DFT results

Q: What does GGA-PBEsol give for SrCu2O3 (space group Pmmn)?
A: The lattice parameter a is 3.922 angstrom, the lattice parameter b is 11.44 angstrom, the cell parameter along the c axis is 3.500 angstrom, the ρ_calc is 5.559 g/cm3, the average nearest-neighbour interatomic distance is 2.007 angstrom and the d_min(Sr–first shell) is 2.615 angstrom.

Task: estimate the r²SCAN result for Cd4Se3Te (space group Cm) (+2.4% biaxial strain in the (100) plane).
Answer: lattice parameter a 16.14 angstrom, lattice parameter b 4.528 angstrom, cell parameter along the c axis 7.819 angstrom, ρ_calc 5.407 g/cm3, average nearest-neighbour interatomic distance 2.700 angstrom and d_min(Se–first shell) 2.671 angstrom

Q: What does r²SCAN give for RuRh (space group P-3m1) (+2% uniaxial deformation along [11-20])?
A: The lattice parameter a is 2.710 angstrom, the cell parameter along the c axis is 17.16 angstrom, the ρ_calc is 12.26 g/cm3, the average nearest-neighbour interatomic distance is 2.636 angstrom, the d_min(Ru–first shell) is 2.615 angstrom and the first-shell Ru bond distance (max.) is 2.762 angstrom.

Task: estimate the r²SCAN result for ordered SnTe0.2Se0.8 (space group C2/m) (pressurized to 3 GPa).
Answer: lattice parameter a 14.01 angstrom, lattice parameter b 4.235 angstrom, cell parameter along the c axis 10.35 angstrom, ρ_calc 6.436 g/cm3 and average nearest-neighbour interatomic distance 2.945 angstrom

Task: estimate the r²SCAN result for VMn3Se6 (space group R-3).
Answer: lattice parameter a 6.443 angstrom, cell parameter along the c axis 17.46 angstrom, ρ_calc 5.472 g/cm3, average nearest-neighbour interatomic distance 2.553 angstrom, d_min(Se–first shell) 2.548 angstrom and first-shell Se bond distance (max.) 2.630 angstrom

Q: What does r²SCAN give for ordered Ta0.5Nb0.5Pd2 (space group Cmmm) (under biaxial strain of +2% in the (001) plane)?
A: The lattice parameter a is 4.847 angstrom, the lattice parameter b is 8.586 angstrom, the cell parameter along the c axis is 4.687 angstrom, the ρ_calc is 11.91 g/cm3, the average nearest-neighbour interatomic distance is 2.724 angstrom and the d_min(Nb–first shell) is 2.725 angstrom.

Q: What does r²SCAN give for Co3Pt2PdNi2 (space group Pmmm) (-1.2% uniaxial deformation along [001])?
A: The lattice parameter a is 3.673 angstrom, the lattice parameter b is 3.698 angstrom, the cell parameter along the c axis is 7.423 angstrom, the ρ_calc is 13.03 g/cm3, the average nearest-neighbour interatomic distance is 2.563 angstrom and the d_min(Pt–first shell) is 2.552 angstrom.

Task: estimate the GGA-PBEsol result for CdSnSTe (space group P21/m).
Answer: lattice parameter a 7.127 angstrom, lattice parameter b 4.151 angstrom, cell parameter along the c axis 7.203 angstrom, ρ_calc 6.462 g/cm3 and average nearest-neighbour interatomic distance 2.826 angstrom

Q: What does r²SCAN give for α-stannous sulfide (space group Pnma) (under biaxial strain of +1.6% in the (001) plane)?
A: The lattice parameter a is 11.57 angstrom, the lattice parameter b is 4.022 angstrom, the cell parameter along the c axis is 4.443 angstrom, the ρ_calc is 4.844 g/cm3, the average nearest-neighbour interatomic distance is 2.623 angstrom and the d_min(Sn–first shell) is 2.623 angstrom.
In experiments on SnS (Pnma), a = 11.19, b = 3.98, c = 4.33 Å (295 K, synchrotron powder XRD, on the paper's own axes). In experiments on unstrained SnS (herzenbergite, Pnma), the density is 5.22 g/cm³.

Task: estimate the GGA-PBEsol result for CaH4O2Br2 (space group C2/m) (remark: doubtful).
Answer: lattice parameter a 9.423 angstrom and cell angle beta (conventional cell) 112.4 degrees

Q: What does r²SCAN give for Y2Pd12BiSb (space group I4/mmm)?
A: The lattice parameter a is 8.114 angstrom, the cell parameter along the c axis is 8.248 angstrom, the ρ_calc is 10.92 g/cm3 and the average nearest-neighbour interatomic distance is 2.845 angstrom.

Task: estimate the r²SCAN result for Ba3RuO6 (space group C2/m).
Answer: lattice parameter a 10.42 angstrom, lattice parameter b 6.055 angstrom, cell parameter along the c axis 6.323 angstrom, ρ_calc 6.066 g/cm3, average nearest-neighbour interatomic distance 2.136 angstrom and cell angle beta (conventional cell) 123.3 degrees

Q: What does rVV10 give for C14H30Cl2N4O8 (space group P1) (at 3 GPa)?
A: The lattice parameter a is 6.487 angstrom, the lattice parameter b is 8.180 angstrom, the cell parameter along the c axis is 8.283 angstrom, the ρ_calc is 1.756 g/cm3, the average nearest-neighbour interatomic distance is 1.162 angstrom and the d_min(Cl–first shell) is 1.462 angstrom.
Experimentally, C14H30Cl2N4O8 (P1) has a = 6.733, b = 8.652, c = 8.876 Å (single crystal, 298 K, single-crystal XRD, on the paper's own axes).

Task: estimate the r²SCAN+D3(BJ) result for octafluoronaphthalene (C10F8) (pressurized to 1.5 GPa).
Answer: lattice parameter a 8.503 angstrom, lattice parameter b 6.042 angstrom, cell parameter along the c axis 8.312 angstrom, ρ_calc 2.296 g/cm3, average nearest-neighbour interatomic distance 1.338 angstrom and d_min(C–first shell) 1.323 angstrom

Task: estimate the r²SCAN result for rock-salt HgTe (space group Fm-3m).
Answer: lattice parameter a 6.097 angstrom, ρ_calc 9.617 g/cm3, average nearest-neighbour interatomic distance 3.049 angstrom, d_min(Hg–first shell) 3.049 angstrom and first-shell Hg bond distance (max.) 3.049 angstrom
When HgTe (zincblende, F-43m) is measured, the density is 8.12 g/cm³ (300 K).

Task: estimate the r²SCAN result for Cu5Zn4In (space group P4/mmm) (+1.6% uniaxial deformation along [110]).
Answer: lattice parameter a 3.053 angstrom, cell parameter along the c axis 14.31 angstrom, ρ_calc 8.641 g/cm3, average nearest-neighbour interatomic distance 2.558 angstrom, d_min(In–first shell) 2.772 angstrom and first-shell In bond distance (max.) 3.080 angstrom

Q: What does GGA-PBEsol give for V4CrCo3 (space group P4/mmm)?
A: The lattice parameter a is 2.866 angstrom, the cell parameter along the c axis is 11.37 angstrom, the ρ_calc is 7.690 g/cm3, the average nearest-neighbour interatomic distance is 2.468 angstrom, the d_min(V–first shell) is 2.456 angstrom and the first-shell V bond distance (max.) is 2.877 angstrom.

Q: What does r²SCAN give for Al4Zr2C5 (space group R-3m) (+0.5% uniaxial deformation along [1-100])?
A: The lattice parameter a is 3.352 angstrom, the cell parameter along the c axis is 40.97 angstrom, the ρ_calc is 4.392 g/cm3, the average nearest-neighbour interatomic distance is 2.090 angstrom, the d_min(Al–first shell) is 1.936 angstrom and the first-shell Al bond distance (max.) is 2.157 angstrom.

Q: What does rVV10 give for C6N6O3 (space group P21)?
A: The lattice parameter a is 5.790 angstrom, the lattice parameter b is 7.563 angstrom, the cell parameter along the c axis is 9.149 angstrom, the ρ_calc is 1.783 g/cm3, the average nearest-neighbour interatomic distance is 1.266 angstrom and the cell angle beta (conventional cell) is 108.4 degrees.
In experiments on it, a = 6.093, b = 7.504, c = 9.297 Å (293 K, on the paper's own axes).

Q: What does r²SCAN give for GeRuSi (space group Pnma)?
A: The lattice parameter a is 5.933 angstrom, the lattice parameter b is 4.287 angstrom, the cell parameter along the c axis is 6.962 angstrom, the ρ_calc is 7.569 g/cm3 and the average nearest-neighbour interatomic distance is 2.452 angstrom.

Q: What does rev-vdW-DF2 give for montroydite (HgO) (space group Pnma) (remark: doubtful)?
A: The lattice parameter a is 6.725 angstrom, the lattice parameter b is 5.519 angstrom, the average nearest-neighbour interatomic distance is 2.073 angstrom and the shortest distance between mercury and a neighbouring atom is 2.073 angstrom.
In experiments on it, a = 6.612, b = 5.52, c = 3.521 Å (on the paper's own axes).

Q: What does HSE give for CdHgZn2Te4 (space group Pm) (under biaxial strain of +1.2% in the (001) plane)?
A: The lattice parameter a is 7.483 angstrom, the lattice parameter b is 4.532 angstrom, the cell parameter along the c axis is 7.676 angstrom, the ρ_calc is 6.086 g/cm3, the average nearest-neighbour interatomic distance is 2.723 angstrom and the d_min(Te–first shell) is 2.682 angstrom.

Task: estimate the r²SCAN result for Pd8Zn2Sb (space group C2/m).
Answer: lattice parameter a 13.86 angstrom, lattice parameter b 4.096 angstrom, cell parameter along the c axis 6.133 angstrom, ρ_calc 10.98 g/cm3, average nearest-neighbour interatomic distance 2.604 angstrom and cell angle beta (conventional cell) 106.4 degrees

Q: What does r²SCAN give for Cu3POSe3 (space group Cm)?
A: The lattice parameter a is 8.209 angstrom, the lattice parameter b is 7.453 angstrom, the cell parameter along the c axis is 6.353 angstrom, the ρ_calc is 5.224 g/cm3, the average nearest-neighbour interatomic distance is 2.071 angstrom and the cell angle beta (conventional cell) is 129.1 degrees.

Q: What does GGA-PBEsol give for SrPdSb2O6 (space group R3)?
A: The lattice parameter a is 5.926 angstrom, the cell parameter along the c axis is 14.28 angstrom, the ρ_calc is 6.119 g/cm3 and the average nearest-neighbour interatomic distance is 2.087 angstrom.

Task: estimate the HSE result for SrCaS2O8 (space group R-3) (-1.6% uniaxial deformation along [0001]).
Answer: lattice parameter a 4.997 angstrom, cell parameter along the c axis 21.65 angstrom, ρ_calc 3.403 g/cm3, average nearest-neighbour interatomic distance 1.653 angstrom, d_min(O–first shell) 1.464 angstrom and first-shell O bond distance (max.) 1.468 angstrom

Task: estimate the rVV10 result for C4H2N2S4 (space group P21/c) (pressurized to 4.5 GPa).
Answer: lattice parameter a 5.044 angstrom, lattice parameter b 9.729 angstrom, cell parameter along the c axis 6.881 angstrom, ρ_calc 2.293 g/cm3 and average nearest-neighbour interatomic distance 1.360 angstrom

Task: estimate the r²SCAN result for monoclinic lanthanum orthotantalate.
Answer: lattice parameter a 7.676 angstrom, lattice parameter b 5.576 angstrom, cell parameter along the c axis 7.818 angstrom, ρ_calc 7.771 g/cm3, average nearest-neighbour interatomic distance 2.032 angstrom and cell angle beta (conventional cell) 101.3 degrees
When it is measured, a = 7.701, b = 5.561 Å (monoclinic P21/c, ceramic, powder XRD, on the paper's own axes).

Q: What does r²SCAN give for ordered HgSe0.5Te0.5 (space group P-4m2) (P-4m2-type order, 33% pairs of dissimilar atoms)?
A: The lattice parameter a is 4.531 angstrom, the cell parameter along the c axis is 12.68 angstrom, the ρ_calc is 7.753 g/cm3 and the average nearest-neighbour interatomic distance is 2.750 angstrom.

Q: What does r²SCAN+D3(BJ) give for VWS3Se (space group P3m1) (pressurized to 6 GPa)?
A: The lattice parameter a is 3.152 angstrom, the cell parameter along the c axis is 23.25 angstrom, the ρ_calc is 6.805 g/cm3, the average nearest-neighbour interatomic distance is 2.377 angstrom, the d_min(S–first shell) is 2.330 angstrom and the first-shell S bond distance (max.) is 2.384 angstrom.

Task: estimate the r²SCAN result for ZrGe (space group Pnma).
Answer: lattice parameter a 7.099 angstrom, lattice parameter b 3.919 angstrom, cell parameter along the c axis 5.405 angstrom, ρ_calc 7.239 g/cm3, average nearest-neighbour interatomic distance 2.700 angstrom and shortest distance between zirconium and a neighbouring atom 2.748 angstrom

Q: What does r²SCAN give for Y6Ru4ZnCd (space group P4/mmm) (pressurized to 2 GPa)?
A: The lattice parameter a is 3.414 angstrom, the cell parameter along the c axis is 42.67 angstrom, the ρ_calc is 7.449 g/cm3, the average nearest-neighbour interatomic distance is 2.948 angstrom, the d_min(Ru–first shell) is 2.886 angstrom and the first-shell Ru bond distance (max.) is 2.972 angstrom.